YFe$_{2}$ [P6$_{3}$/mmc], +0.75% biaxial strain parallel to (0001) by DFT-PBEsol → lattice constant a 5.098 Å, lattice constant c 8.166 Å, density 7.249 g/cm³, mean distance to the nearest neighbour 2.652 Å, shortest distance from Y to its first shell of neighbours 2.947 Å, longest distance from Y to its first shell of neighbours 3.109 Å
Cs$_{2}$RbVF$_{7}$ [P4/mbm] by PBE+U → lattice constant a 8.563 Å, lattice constant c 6.280 Å
HfSeTe [P3m1], [1$\bar{1}$00] axis strained uniaxially by -1.5% by PBE+D3(BJ) → lattice constant a 3.752 Å, lattice constant c 6.393 Å, density 8.132 g/cm³, mean distance to the nearest neighbour 2.723 Å, shortest distance from Te to its first shell of neighbours 2.870 Å, longest distance from Te to its first shell of neighbours 2.881 Å
Ga$_{2}$InAlS$_{6}$ [R3], uniaxially strained by -1.5% along [11-20] by DFT (LDA) → lattice constant a 6.183 Å, lattice constant c 16.70 Å, density 4.313 g/cm³, mean distance to the nearest neighbour 2.379 Å, shortest distance from In to its first shell of neighbours 2.484 Å, longest distance from In to its first shell of neighbours 2.688 Å
SrZrSi2 [Amm2], +1% biaxial strain in the (001) plane by DFT-PBEsol → lattice constant a 3.808 Å, lattice constant b 4.086 Å, lattice constant c 11.31 Å, density 4.433 g/cm³, mean distance to the nearest neighbour 2.673 Å, shortest distance from Zr to its first shell of neighbours 2.827 Å
Gd2NiIn10 [I4/mmm] by PBE+U → lattice constant a 4.639 Å, lattice constant c 32.51 Å
γ-WO$_{3}$, +0.8% biaxial strain parallel to (001) by DFT-PBEsol → lattice constant a 7.684 Å, lattice constant b 7.558 Å, lattice constant c 7.663 Å, density 6.920 g/cm³, mean distance to the nearest neighbour 1.811 Å, shortest distance from W to its first shell of neighbours 1.802 Å [observed: WO3 (monoclinic, P21/c): a = 7.297, b = 7.528, c = 7.68 Å (powder, P21/n setting, XRD Rietveld refinement, on the paper's own axes); unstrained WO3 (P21/c): density = 7.16 g/cm³]
Co$_{7}$Ni [Pmm2] by DFT-r2SCAN → lattice constant a 4.001 Å, lattice constant b 4.948 Å, lattice constant c 4.285 Å, density 9.225 g/cm³, mean distance to the nearest neighbour 2.455 Å, shortest distance from Ni to its first shell of neighbours 2.455 Å
Co2Si [P63/mmc], at 3 GPa by DFT-PBE → lattice constant a 3.884 Å, lattice constant c 4.877 Å, density 7.608 g/cm³, mean distance to the nearest neighbour 2.308 Å, mean distance from the Co site to its first shell of neighbours 2.484 Å [observed: Co2Si (C37, Pnma) at ambient pressure: density = 7.28 g/cm³]
ordered InP$_{0.75}$As$_{0.25}$ [Cm], +1% biaxial strain parallel to (010) by DFT-PBEsol → lattice constant a 14.05 Å, lattice constant b 4.168 Å, lattice constant c 7.333 Å, density 4.927 g/cm³, mean distance to the nearest neighbour 2.567 Å, shortest distance from In to its first shell of neighbours 2.553 Å
PdRuFe$_{4}$ [Cmme] by DFT-PBE → lattice constant a 2.911 Å, lattice constant b 4.293 Å, lattice constant c 24.93 Å, density 9.185 g/cm³, mean distance to the nearest neighbour 2.476 Å
BaSrCaMgSi$_{2}$O$_{8}$ [P3m1] by DFT-PBE → lattice constant a 5.529 Å, lattice constant c 6.979 Å, density 4.256 g/cm³, mean distance to the nearest neighbour 1.853 Å, shortest distance from Si to its first shell of neighbours 1.611 Å, longest distance from Si to its first shell of neighbours 1.657 Å
PtNiGeSi [Pmn2$_{1}$], +1.5% biaxial strain parallel to (100) by DFT-PBEsol → lattice constant a 3.466 Å, lattice constant b 5.530 Å, lattice constant c 5.964 Å, density 10.30 g/cm³, mean distance to the nearest neighbour 2.376 Å, shortest distance from Ni to its first shell of neighbours 2.414 Å
Zr4CoAu [I422] by DFT-PBE → lattice constant a 6.667 Å, lattice constant c 5.342 Å, density 8.683 g/cm³, mean distance to the nearest neighbour 2.783 Å
TaCrN$_{2}$ [P3m1], spin-unpolarized by DFT-PBEsol → lattice constant a 3.193 Å, lattice constant c 5.076 Å, density 9.669 g/cm³, mean distance to the nearest neighbour 1.946 Å
KFeCl$_{3}$ [Pnma], +1.5% biaxial strain parallel to (010) by DFT-PBEsol → lattice constant a 8.712 Å, lattice constant b 3.629 Å, lattice constant c 14.40 Å, density 2.937 g/cm³, mean distance to the nearest neighbour 2.560 Å, shortest distance from K to its first shell of neighbours 3.144 Å [observed: KFeCl3 (Pnma): a = 8.712, b = 3.845, c = 14.15 Å (diffraction, on the paper's own axes)]
K$_{3}$NdV$_{2}$O$_{8}$ [P2$_{1}$/m] by PBE+U → lattice constant a 7.684 Å, lattice constant b 6.070 Å, lattice constant c 10.05 Å, β of the conventional cell 90.90 ° [observed: a = 7.552, b = 5.917, c = 9.913 Å (single crystal, 301 K, single-crystal X-ray diffraction, on the paper's own axes)]
Fe$_{4}$Co [Fmmm] by DFT-PBEsol → lattice constant a 2.795 Å, lattice constant b 3.965 Å, lattice constant c 19.84 Å, density 8.530 g/cm³, mean distance to the nearest neighbour 2.419 Å, shortest distance from Co to its first shell of neighbours 2.415 Å
LiAlS$_{2}$ [P3m1], +3% biaxial strain parallel to (0001) by DFT-PBEsol → lattice constant a 3.866 Å, lattice constant c 6.234 Å, density 2.017 g/cm³, mean distance to the nearest neighbour 2.250 Å, shortest distance from S to its first shell of neighbours 2.136 Å, longest distance from S to its first shell of neighbours 2.572 Å
ordered CdSe$_{0.5}$Te$_{0.5}$ [R$\bar{3}$m] by DFT-r2SCAN → lattice constant a 4.151 Å, lattice constant c 20.53 Å, density 7.017 g/cm³, mean distance to the nearest neighbour 2.913 Å, shortest distance from Cd to another atom 2.880 Å
MoRuN [I$\bar{4}$m2], at 8 GPa by DFT-r2SCAN → lattice constant a 4.117 Å, lattice constant c 8.078 Å, density 10.24 g/cm³, mean distance to the nearest neighbour 2.052 Å, shortest distance from Ru to its first shell of neighbours 2.063 Å, longest distance from Ru to its first shell of neighbours 2.157 Å
EuZnSi [Immm], +0.8% biaxial strain parallel to (100) by DFT-PBEsol → lattice constant a 4.162 Å, lattice constant b 7.344 Å, lattice constant c 8.167 Å, density 6.530 g/cm³, mean distance to the nearest neighbour 2.654 Å, shortest distance from Eu to its first shell of neighbours 3.162 Å
TiHf$_{2}$NbSi$_{4}$ [Pmmm] by DFT-PBEsol → lattice constant a 3.709 Å, lattice constant b 4.539 Å, lattice constant c 7.550 Å, density 7.971 g/cm³, mean distance to the nearest neighbour 2.619 Å, shortest distance from Si to its first shell of neighbours 2.579 Å
Rb2Mg2SbBi [P4mm], +2% uniaxial strain along [001] by DFT-PBE → lattice constant a 4.946 Å, lattice constant c 8.911 Å, density 4.192 g/cm³, mean distance to the nearest neighbour 3.245 Å, shortest distance from Sb to its first shell of neighbours 2.974 Å, longest distance from Sb to its first shell of neighbours 2.974 Å
Ti5SnN6 [C2/m], +3% biaxial strain in the (001) plane by DFT-PBE → lattice constant a 16.34 Å, lattice constant b 3.141 Å, lattice constant c 5.310 Å, density 5.758 g/cm³, mean distance to the nearest neighbour 2.156 Å, shortest distance from Ti to its first shell of neighbours 2.109 Å
hexagonal WSi$_{2}$ [P6$_{2}$22], -1.2% biaxial strain parallel to (0001) by DFT-PBE → lattice constant a 4.557 Å, lattice constant c 6.703 Å, density 9.920 g/cm³, mean distance to the nearest neighbour 2.587 Å, shortest distance from W to its first shell of neighbours 2.599 Å, longest distance from W to its first shell of neighbours 2.654 Å [observed: unstrained WSi2 (CrSi2 type (C40), P6222): density = 10.12 g/cm³ (X-ray density); unstrained WSi2 (hexagonal, P6222): a = 4.614, c = 6.414 Å]
wurtzite InN by DFT-PBE → lattice constant a 3.583 Å, lattice constant c 5.791 Å, density 6.646 g/cm³, mean distance to the nearest neighbour 2.184 Å [observed: a = 3.53, c = 5.69 Å, density = 6.89 g/cm³ (298 K, Archimedean displacement)]
BaSrTi2O6 [Pmm2], +1.5% uniaxial strain along [100] by DFT-PBEsol → lattice constant a 3.992 Å, lattice constant b 7.837 Å, lattice constant c 3.956 Å, density 5.591 g/cm³, mean distance to the nearest neighbour 2.086 Å, shortest distance from Ba to its first shell of neighbours 2.778 Å
Tl$_{2}$SnCl$_{6}$ [Fm$\bar{3}$m] by DFT-PBE → lattice constant a 10.28 Å, density 4.531 g/cm³, mean distance to the nearest neighbour 2.729 Å [observed: a = 9.97 Å (K2PtCl6 type)]
BiPF$_{10}$ [P$\bar{1}$], +2% biaxial strain parallel to (010) by PBE+D3(BJ) → lattice constant a 5.292 Å, lattice constant b 5.352 Å, lattice constant c 7.518 Å, density 3.829 g/cm³, mean distance to the nearest neighbour 1.789 Å, shortest distance from Bi to its first shell of neighbours 1.986 Å
K$_{2}$CrF$_{5}$ [C2/m] by PBE+U → lattice constant a 13.30 Å, lattice constant b 5.773 Å, lattice constant c 7.471 Å, β of the conventional cell 117.6 °
VPtTe$_{4}$ [P2/m], at 2 GPa by DFT-PBEsol → lattice constant a 5.561 Å, lattice constant b 3.791 Å, lattice constant c 6.797 Å, density 8.768 g/cm³, mean distance to the nearest neighbour 2.668 Å, shortest distance from Pt to its first shell of neighbours 2.655 Å